Calculated properties

CoGa2SSe3 (space group P1) was studied in PET-OMat-S+D3(BJ) (machine-learned potential) (remark: not the ground state), where its atomic volume equals 22.6 Å3/atom.
epsilon-titanium monoxide (+0.75% biaxial strain parallel to (0001)) was studied in PET-OMat-S (machine-learned potential), where its atomic volume equals 10.6 Å3/atom. Measurements on unstrained TiO (Fm-3m) find a volume of 9.89 Å³/atom (diffraction).
Within PET-OMat-S (machine-learned potential), Ti2Mn2Ir2GaAl (space group P-4m2) is found to have an atomic volume of 13.7 Å3/atom.
Within DFT (r2SCAN), orthorhombic Ag₂CdSiSe₂Te₂ (space group Fmm2, #42) is found to have an atomic volume of 28.6 Å3/atom.
tetragonal LaAg₂AlPb (space group I4₁/amd, #141) was studied in DFT (PBEsol), where its atomic volume equals 23.0 Å3/atom.
trigonal In₄B₂As₅Sb (space group P3m1, #156) was studied in BEEF-vdW, where its atomic volume equals 25.7 Å3/atom.
half-Heusler MgCuSb (+1.5% biaxial strain parallel to (001)) was studied in PET-OMat-S (machine-learned potential), where its atomic volume equals 20.5 Å3/atom. In experiments on unstrained MgCuSb (F-43m), the volume is 19.55 Å³/atom (diffraction).
Co10CuNi (space group Cm) was studied in DFT (PBEsol), where its atomic volume equals 10.4 Å3/atom.
Ti3Se4 (space group C2/m) (at 6 GPa) was studied in DFT (PBEsol), where its atomic volume equals 17.6 Å3/atom.
tetragonal Nb₂Co₃ (space group I4/mmm, #139) was studied in DFT (r2SCAN) (remark: doubtful: a missing or small moment may come from starting with too little spin, or none), where its atomic volume equals 13.3 Å3/atom.
Within PET-MAD-S 1.6 (machine-learned potential), orthorhombic PtBiSe (space group Pmn2₁, #31) is found to have an atomic volume of 24.0 Å3/atom.
Within rSCAN, rhombohedral GeSb₂Se₂Te₂ (space group R3̄m, #166) is found to have an atomic volume of 27.0 Å3/atom.